Computed values

formula; symmetry; method; volume [Å³/atom]; experimental value
SeF; P1; r²SCAN+rVV10; 20; -
In₄CuCa; Cmcm; r2SCAN; 23; -
ZrSc₂Cs₂Se₆; C2/m; r²SCAN+rVV10; 30; -
NaZnPO4; I-4; r2SCAN; 14; NaZnPO4 (P21/c): volume 12.75 Å³/atom (diffraction)
Co₄Fe₅; I4/mmm; r2SCAN; 11; -
RbNi(CN)2Cl; I4/mmm; r2SCAN; 19; -
C₈H₁₄; P2₁/c; r²SCAN+rVV10; 8; volume 8.99 Å³/atom (150 K, diffraction)
Ni₄EuB; P6/mmm; r2SCAN; 13; -
Al₃Ga₂Sc₂; C2/m; r2SCAN; 18; -
NpMnRa₂O₆; Fm3̄m; r²SCAN+U; 16; -
BiRbGe₂Cl₈; P1̄; r²SCAN+rVV10; 30; -
Cs2ThBr6; P-3m1; r²SCAN+rVV10; 38; -
IrNb₂Si₂; C2/m; r2SCAN; 15; -
IrMgLiO₄; Imma; r2SCAN; 11; -
Ga₄Pd₃La₂Ge; P4̄m2; r2SCAN; 20; -
NpRb₂O₂Cl₄; C2/m; r²SCAN+U; 27; -